revTPSS run on Mg₂Ga₃AlO₈ (space group C2/m, No. 12), neutral lithium interstitial defect (Liᵢ), calculated in a cell of 28 atoms finished: calculated largest spacing between adjacent energy levels near the Fermi level = 3.108 eV, calculated energy of the lowest unoccupied state relative to the highest occupied state = 0.000 eV
DD-r²SCANH run on chalcopyrite CuBSe₂, boron-site iron (Fe_B), site fraction 1/10 finished: calculated largest spacing between adjacent energy levels near the Fermi level = 0.992 eV, calculated energy of the lowest unoccupied state relative to the highest occupied state = 0.915 eV, total magnetic moment per cell = 5 Bohr magnetons, largest atomic spin magnetic moment = 3.682 Bohr magnetons
HSE06 hybrid DFT run on Y₆ScGaN₈ (space group P2/m, No. 10) finished: calculated largest spacing between adjacent energy levels near the Fermi level = 1.287 eV, calculated energy of the lowest unoccupied state relative to the highest occupied state = 1.287 eV
HSE06 hybrid DFT run on Ga4GeSb2Te (space group I-42m), In substituting for Ga, 1 in 16 finished: calculated largest spacing between adjacent energy levels near the Fermi level = 0.778 eV, calculated energy of the lowest unoccupied state relative to the highest occupied state = 0.778 eV
r²SCANh run on H₂CuSeO₅ (space group P1̄, No. 2), neutral vacant oxygen site (Va_O) (site 5 of 5), calculated in a cell of 36 atoms (remark: doubtful) finished: calculated largest spacing between adjacent energy levels near the Fermi level = 2.346 eV
evGW0@r²SCAN run on Ba₂GeP₂ (space group P2₁/c, No. 14), germanium-site tin (Sn_Ge), site fraction 1/8 finished: calculated largest spacing between adjacent energy levels near the Fermi level = 1.171 eV, calculated energy of the lowest unoccupied state relative to the highest occupied state = 1.171 eV
HSE06 hybrid DFT run on rubidium calcium fluoride (space group P4/mbm), potassium incorporated on the rubidium sublattice, 1 in 6 finished: calculated largest spacing between adjacent energy levels near the Fermi level = 8.750 eV, calculated energy of the lowest unoccupied state relative to the highest occupied state = 8.750 eV [measured: undoped RbCaF3 (Pm-3m): band gap = 10.9 eV]
HISS run on CaGeO3 wollastonite (space group P-1) finished: calculated largest spacing between adjacent energy levels near the Fermi level = 6.542 eV, calculated energy of the lowest unoccupied state relative to the highest occupied state = 6.542 eV
HSE06 hybrid DFT run on MgCd₂SeTe₂ (space group C2, No. 5) finished: calculated largest spacing between adjacent energy levels near the Fermi level = 1.268 eV, calculated energy of the lowest unoccupied state relative to the highest occupied state = 1.268 eV
HSE06 hybrid DFT run on AgCd₂InSe₄ (space group I4̄2m, No. 121), indium-site zirconium (Zr_In), site fraction 1/4 (remark: doubtful: the moment doesn't fit the electron count, so bands are partly filled on this k-mesh) finished: calculated largest spacing between adjacent energy levels near the Fermi level = 1.412 eV, calculated energy of the lowest unoccupied state relative to the highest occupied state = 0.000 eV, total magnetic moment per cell = 0.750 Bohr magnetons, largest atomic spin magnetic moment = 0.456 Bohr magnetons
HSE06+D3(BJ) run on orthorhombic CuGeO3 (space group Pmma) (remark: not the ground state) finished: calculated largest spacing between adjacent energy levels near the Fermi level = 3.344 eV, calculated energy of the lowest unoccupied state relative to the highest occupied state = 3.344 eV, largest atomic spin magnetic moment = 0.775 Bohr magnetons [measured: optical gap = 3.5 eV (roughly, at an unstated temperature, from the absorption edge)]
r²SCAN+SOC run on delafossite silver aluminum oxide (space group R3̄m, No. 166), silver-site mercury (Hg_Ag), site fraction 1/7 finished: calculated largest spacing between adjacent energy levels near the Fermi level = 0.900 eV, calculated energy of the lowest unoccupied state relative to the highest occupied state = 0.000 eV [measured: undoped AgAlO2 (R-3m): optical gap = 3.6 eV (powder, diffuse reflectance)]
HSE06 hybrid DFT run on InGaTe2, Pb substituting for In in a sheet, 1 in 9 finished: calculated largest spacing between adjacent energy levels near the Fermi level = 0.936 eV, calculated energy of the lowest unoccupied state relative to the highest occupied state = 0.506 eV, total magnetic moment per cell = 1 Bohr magnetons, largest atomic spin magnetic moment = 0.188 Bohr magnetons
HSE06 hybrid DFT run on Ca₂ZnO₃ (space group Immm, No. 71), neutral vacant oxygen site (Va_O) (site 1 of 2), calculated in a cell of 30 atoms finished: calculated largest spacing between adjacent energy levels near the Fermi level = 2.311 eV, calculated energy of the lowest unoccupied state relative to the highest occupied state = 1.561 eV
HSE06 hybrid DFT run on pseudobrookite magnesium dititanate, magnesium-site silver (Ag_Mg), site fraction 1/6 (remark: doubtful) finished: calculated largest spacing between adjacent energy levels near the Fermi level = 2.164 eV [measured: undoped MgTi2O5 (Cmcm): band gap = 3.6 eV (298 K)]
HSE06 hybrid DFT run on Ga₂AlSb₃ (space group Pmm2, No. 25) finished: calculated largest spacing between adjacent energy levels near the Fermi level = 1.036 eV, calculated energy of the lowest unoccupied state relative to the highest occupied state = 1.036 eV
HSE06 hybrid DFT run on sodium hexachloromolybdate(III) (Na₃MoCl₆) (space group P3̄1c, No. 163), molybdenum-site chromium (Cr_Mo), site fraction 1/4 finished: calculated largest spacing between adjacent energy levels near the Fermi level = 2.766 eV, calculated energy of the lowest unoccupied state relative to the highest occupied state = 2.766 eV, total magnetic moment per cell = 12 Bohr magnetons, largest atomic spin magnetic moment = 2.892 Bohr magnetons
r2SCAN meta-GGA run on Mg₅SSe₄ (space group Immm, No. 71), sulfur-site arsenic (As_S), site fraction 1/7 finished: calculated largest spacing between adjacent energy levels near the Fermi level = 1.686 eV, calculated energy of the lowest unoccupied state relative to the highest occupied state = 0.531 eV
HSE06 hybrid DFT run on BaCu₂GeSe₄ (space group P3₁21, No. 152), copper-site mercury (Hg_Cu), site fraction 1/6 finished: calculated largest spacing between adjacent energy levels near the Fermi level = 0.864 eV, calculated energy of the lowest unoccupied state relative to the highest occupied state = 0.000 eV [measured: undoped BaCu2GeSe4 (P3121): optical gap = 1.91 eV (at an unstated temperature)]
sX-LDA run on wadsleyite (magnesium orthosilicate) (space group Imma, No. 74), silicon-site chromium (Cr_Si), site fraction 1/4 finished: calculated largest spacing between adjacent energy levels near the Fermi level = 3.948 eV, calculated energy of the lowest unoccupied state relative to the highest occupied state = 3.948 eV, total magnetic moment per cell = 2 Bohr magnetons, largest atomic spin magnetic moment = 2.361 Bohr magnetons [measured: undoped Mg2SiO4 (forsterite, Pnma): band gap = 8.7 eV (300 K, normal-incidence specular reflectance)]
AM05 run on Ti2PtNiGe2 (space group P-4m2), Si substituting for Ge, 1 in 8 finished: calculated largest spacing between adjacent energy levels near the Fermi level = 0.378 eV, calculated energy of the lowest unoccupied state relative to the highest occupied state = 0.378 eV
B3PW91 run on CsBF4 (space group Pnma), Ra substituting for Cs, 1 in 4 finished: calculated largest spacing between adjacent energy levels near the Fermi level = 8.207 eV, calculated energy of the lowest unoccupied state relative to the highest occupied state = 0.000 eV
TASK run on corundum-type gallia, oxygen-site selenium (Se_O), site fraction 1/24 finished: calculated largest spacing between adjacent energy levels near the Fermi level = 3.331 eV, calculated energy of the lowest unoccupied state relative to the highest occupied state = 3.331 eV [measured: undoped Ga2O3 (α, corundum, R-3c): band gap = 5.1 eV]
ωB97X run on tetragonal BaTiO3 (space group P4mm), Sr substituting for Ba, 25% Sr finished: calculated largest spacing between adjacent energy levels near the Fermi level = 8.335 eV, calculated energy of the lowest unoccupied state relative to the highest occupied state = 8.335 eV [measured: BaTiO3 (P4mm): band gap = 3.3 eV (n-type)]
SOGGA11 run on Rb2BaO2 (space group C2/m), Na substituting for Ba, 1 in 7 finished: calculated largest spacing between adjacent energy levels near the Fermi level = 0.233 eV, calculated energy of the lowest unoccupied state relative to the highest occupied state = 0.000 eV
HSEsol run on Sb₂SSeTe, neutral vacant sulfur site (Va_S) (site 1 of 2) in a sheet, calculated in a cell of 20 atoms finished: calculated largest spacing between adjacent energy levels near the Fermi level = 0.782 eV, calculated energy of the lowest unoccupied state relative to the highest occupied state = 0.233 eV
DSH run on AgAlSe2O8 (space group C2/m) finished: calculated largest spacing between adjacent energy levels near the Fermi level = 6.182 eV, calculated energy of the lowest unoccupied state relative to the highest occupied state = 6.182 eV
DD-r²SCANH run on beta-strontium orthosilicate (space group P2₁/c, No. 14), silicon-site iridium (Ir_Si), site fraction 1/4 finished: calculated largest spacing between adjacent energy levels near the Fermi level = 4.437 eV, calculated energy of the lowest unoccupied state relative to the highest occupied state = 4.437 eV, total magnetic moment per cell = 3 Bohr magnetons, largest atomic spin magnetic moment = 1.846 Bohr magnetons
r²SCAN50 run on Ba₂H₃I (space group P3̄m1, No. 164), barium-site strontium (Sr_Ba), 5.56% Sr-doped finished: calculated largest spacing between adjacent energy levels near the Fermi level = 5.627 eV, calculated energy of the lowest unoccupied state relative to the highest occupied state = 5.627 eV
HSE06+D3(BJ) run on gamma-InSe (space group R3m), Mn substituting for In (site 2 of 2), 1 in 14 (remark: doubtful: the moment doesn't fit the electron count, so bands are partly filled on this k-mesh) finished: calculated largest spacing between adjacent energy levels near the Fermi level = 0.493 eV, calculated energy of the lowest unoccupied state relative to the highest occupied state = 0.000 eV, total magnetic moment per cell = 4.25 Bohr magnetons, largest atomic spin magnetic moment = 4.380 Bohr magnetons [measured: undoped InSe (γ, R3m): band gap = 1.25 eV (single crystal, 298 K, PL peak energy, exfoliated multilayer flake about 20 nm thick, photoluminescence)]
r2SCAN meta-GGA run on YMoN3 (space group C2/c) finished: calculated largest spacing between adjacent energy levels near the Fermi level = 2.321 eV, calculated energy of the lowest unoccupied state relative to the highest occupied state = 2.321 eV
r2SCAN meta-GGA run on palmierite-type Ba₃Nb₂O₈, barium-site zirconium (Zr_Ba) (4-fold site), site fraction 1/6 (remark: doubtful: the moment doesn't fit the electron count, so bands are partly filled on this k-mesh) finished: calculated largest spacing between adjacent energy levels near the Fermi level = 3.334 eV, calculated energy of the lowest unoccupied state relative to the highest occupied state = 0.000 eV